Computed values

1. Ba<sub>2</sub>AuSb (Fm-3m): HSE06 hybrid DFT (remark: without LO-TO splitting) highest Γ-point phonon frequency 95 cm-1
2. Nb<sub>2</sub>Pb (I4/mmm): DFT-LDA (remark: without LO-TO splitting) highest Γ-point phonon frequency 209 cm-1
3. Sc<sub>2</sub>TiSiC (P4/mmm): MACE-MPA-0 (machine-learned potential) (remark: without LO-TO splitting) highest Γ-point phonon frequency 478 cm-1
4. SrSc2HfO6 (R-3): MACE-MPA-0 (machine-learned potential) (remark: without LO-TO splitting) highest Γ-point phonon frequency 593 cm-1
5. NiAs-type IrSb, +2.4% strain applied along the [1-100] axis: GGA-PBEsol (remark: without LO-TO splitting) highest Γ-point phonon frequency 182 cm-1
6. FePtPdNi<sub>5</sub> (P4/mmm): r2SCAN meta-GGA (remark: without LO-TO splitting) highest Γ-point phonon frequency 286 cm-1
7. ZrPd2Cd (Fm-3m): GGA-PBEsol (remark: without LO-TO splitting) highest Γ-point phonon frequency 170 cm-1
8. cadmium telluride (CdTe) (R3m): GGA-PBEsol (remark: without LO-TO splitting) highest Γ-point phonon frequency 156 cm-1 [observed: CdTe (F-43m): highest zone-centre phonon 141 cm⁻¹ (Raman scattering)]
9. PdCu<sub>2</sub> (C2/m), +2.4% strain applied along the [100] axis: MACE-MPA-0 (machine-learned potential) (remark: without LO-TO splitting) highest Γ-point phonon frequency 217 cm-1
10. ScRuNiIn (F-43m): HSE06 hybrid DFT (remark: without LO-TO splitting) highest Γ-point phonon frequency 246 cm-1
11. Ti<sub>2</sub>Sn (P6<sub>3</sub>/mmc), under biaxial strain of +3% in the (0001) plane: GGA-PBEsol (remark: without LO-TO splitting) highest Γ-point phonon frequency 297 cm-1
12. InGaSTe (P-3m1), under biaxial strain of -1.5% in the (0001) plane: r²SCAN+D3(BJ) (remark: doubtful: differences from other cells or methods may come from unequal k-meshes, smearings or other settings; without LO-TO splitting) highest Γ-point phonon frequency 290 cm-1
13. CaCu (Pm-3m): r2SCAN meta-GGA (remark: without LO-TO splitting) highest Γ-point phonon frequency 164 cm-1
14. fergusonite LuNbO4 (C2/c): GGA-PBEsol (remark: without LO-TO splitting) highest Γ-point phonon frequency 800 cm-1
15. Cu5Ge (R32), +2.4% biaxial strain in the (0001) plane, other dimensions held: GGA-PBEsol (remark: without LO-TO splitting) highest Γ-point phonon frequency 231 cm-1
16. ZrIrCu (Cmcm), under 15 GPa: GGA-PBEsol (remark: without LO-TO splitting) highest Γ-point phonon frequency 272 cm-1
17. Hg3Te2Cl2 (I213): GGA-PBEsol (remark: without LO-TO splitting) highest Γ-point phonon frequency 182 cm-1
18. SnZnSe2 (R3m), at 1 GPa: vdW-DF2 (remark: without LO-TO splitting) highest Γ-point phonon frequency 213 cm-1
19. NbAu<sub>2</sub> (I4/mmm): GGA-PBEsol (remark: without LO-TO splitting) highest Γ-point phonon frequency 196 cm-1
20. Ca<sub>2</sub>Mg<sub>3</sub>Pd<sub>2</sub> (C2/m), under biaxial strain of +1% in the (001) plane: PET-OMat-S (machine-learned potential) (remark: without LO-TO splitting) highest Γ-point phonon frequency 268 cm-1
21. sodium niobate (NaNbO<sub>3</sub>) (P4mm): r2SCAN meta-GGA (remark: without LO-TO splitting) highest Γ-point phonon frequency 675 cm-1
22. K2S2O5 (P21/m), -2.25% biaxial strain in the (001) plane, other dimensions held: HSE06 hybrid DFT (remark: without LO-TO splitting) highest Γ-point phonon frequency 1226 cm-1
23. Ta<sub>2</sub>W<sub>3</sub>Ti<sub>2</sub> (R-3m): PET-MAD-S 1.6 (machine-learned potential) (remark: without LO-TO splitting) highest Γ-point phonon frequency 235 cm-1
24. Ba<sub>2</sub>SeH<sub>2</sub> (I4/mmm): BEEF-vdW (remark: without LO-TO splitting) highest Γ-point phonon frequency 833 cm-1